Simulation summary

Task: estimate the r²SCAN+rVV10 result for cubic K₂NaB₃F₁₂ (space group P2₁3, #198) (remark: without LO-TO splitting).
Answer: highest zone-center phonon frequency 1153 cm⁻¹

Task: estimate the r²SCAN result for LaCd (space group Pmma).
Answer: formation energy -0.37 eV per atom

Q: What does r²SCAN give for tetragonal GaZn₂Nb (space group P4₂/mmc, #131)?
A: The volume is 14.9 Å³ per atom.

Task: estimate the r²SCAN result for monoclinic RuLaSi₂ (space group P2₁/m, #11).
Answer: resistivity at 300 K 43.2 μΩ cm

Q: What does r²SCAN+rVV10 give for IrNbO2Cl4 (space group Cm)?
A: The net magnetic moment is 0.00 μB per atom.

Task: estimate the r²SCAN+rVV10 result for InGaS2 (space group P63mc).
Answer: formation energy -0.70 eV per atom

Q: What does DD-r²SCANH give for orthorhombic K₄S₃Cl₂ (space group Pmc2₁, #26)?
A: The calculated band gap is 3.86 eV.

Task: estimate the r²SCAN+rVV10 result for antiperovskite Nd3PbN (space group Pm-3m).
Answer: formation energy -1.08 eV per atom

In experiments on BaBiTe3 (orthorhombic BaBiSe3 type, P212121), the band gap is 0.26 eV (ceramic, diffuse reflectance).
Q: What does r²SCAN+rVV10 give for BaBiTe3 (space group P4/nmm)?
A: The calculated band gap is 0.00 eV.

Task: estimate the r²SCAN result for orthorhombic AuRa (space group Cmcm, #63).
Answer: volume 36.4 Å³ per atom

Q: What does HSE give for K2TiS3 (space group Cmcm)?
A: The volume is 26.8 Å³ per atom.

Q: What does r²SCAN+rVV10 give for monoclinic NbTaK₂O₆ (space group Cm, #8)?
A: The net magnetic moment is 0.00 μB per atom.